TiSiC$_2$ (R3m, #160) by PBEsol => computed smallest direct gap 1.355 eV
AlSb, at 2 GPa by PBEsol => computed smallest direct gap 1.724 eV [experiment: AlSb (F-43m): smallest direct gap = 2.22 eV (single crystal, 300 K, p-type, electroreflectance)]
AlPO$_4$ (I$\bar{4}$, #82) by GW (G₀W₀@PBEsol) => computed smallest direct gap 9.024 eV
zinc-blende CdS (F-43m) by GW (G₀W₀@PBEsol) => computed smallest direct gap 1.898 eV [experiment: band gap = 2.42 eV (sphalerite, 298 K)]
cubic perovskite RbMgF3 (Pm-3m) by HSE06@PBE => computed smallest direct gap 9.633 eV
diamond cubic Si (Fd-3m), at 8 GPa by r2SCAN+rVV10 => computed smallest direct gap 2.779 eV [experiment: Si (crystalline silicon, Fd-3m) at ambient pressure: smallest direct gap = 3.35 eV (E0' transition)]
BeZnS$_2$ (P$\bar{4}$m2, #115), +0.5% uniaxial strain along [100] by r2SCAN0 => computed smallest direct gap 5.109 eV
defect chalcopyrite HgAl$_2$S$_4$ by PBE => computed smallest direct gap 2.129 eV
zinc-blende HgSe, at 2 GPa by PBE0 (remark: doubtful: the k-mesh, or the interpolation on it, may be too coarse) => computed smallest direct gap 0.544 eV [experiment: HgSe (F-43m) at ambient pressure: band gap = 0.0 eV (zero-gap material)]
cubic BAs, +3% biaxial strain in the (001) plane by HSE06 => computed smallest direct gap 3.633 eV [experiment: unstrained BAs (zinc blende, F-43m): smallest direct gap = 4.12 eV (300 K, spectroscopic ellipsometry)]
MgCdSe2 (P3m1) by PBEsol => computed smallest direct gap 1.295 eV
zinc-blende AlP (F-43m), +1% biaxial strain in the (001) plane by GW (G₀W₀@PBE) => computed smallest direct gap 3.986 eV [experiment: unstrained AlP (F-43m): smallest direct gap = 3.6 eV (298 K)]
CuAlO$_2$ (P6$_3$/mmc, #194), on the lattice of CuGaO2 by PBE0 => computed smallest direct gap 4.887 eV
MgO, -3.6% biaxial strain in the (111) plane by HSE06 => computed smallest direct gap 6.908 eV [experiment: unstrained MgO (rock-salt, Fm-3m): band gap = 7.8 eV (approximate)]
CsO$_3$Cl (R3m, #160), on the lattice of RbO3Cl by PBE+D3(BJ) => computed smallest direct gap 5.061 eV
InGaN$_2$ (R$\bar{3}$m, #166), +3% uniaxial strain along [0001] by PBEsol => computed smallest direct gap 0.461 eV [experiment: In0.5Ga0.5N (alloy, wurtzite, P63mc): band gap = 1.75 eV (film, 295 K, optical absorption)]
monoclinic NaN$_3$ by GW (G₀W₀@LDA) => computed smallest direct gap 7.748 eV
LiF, +1.5% uniaxial strain along [001] by HSE06@PBE => computed smallest direct gap 11.31 eV [experiment: unstrained LiF (Fm-3m): band gap = 14.2 eV (single crystal, direct)]
C (Fd$\bar{3}$m, #227), at 20 GPa by GW (G₀W₀@PBE) => computed smallest direct gap 7.505 eV [experiment: C (diamond, Fd-3m) at ambient pressure: smallest direct gap = 7.3 eV (298 K)]
TlBiS2 (R-3m), at 4 GPa by HSE06 => computed smallest direct gap 0.260 eV [experiment: TlBiS2 (R-3m) at ambient pressure: band gap = 0.4 eV]
InP, +0.75% biaxial strain in the (111) plane by GW (G₀W₀@PBE) => computed smallest direct gap 1.045 eV [experiment: unstrained InP (F-43m): band gap = 1.35 eV (300 K)]
antifluorite Be$_2$C by GW (G₀W₀@PBE) => computed smallest direct gap 5.285 eV
ZnSe, +2% biaxial strain in the (111) plane by LDA => computed smallest direct gap 0.887 eV [experiment: unstrained ZnSe (F-43m): band gap = 2.7 eV (bulk)]
cubic K$_3$Bi by GW (G₀W₀@PBEsol) => computed smallest direct gap 0.737 eV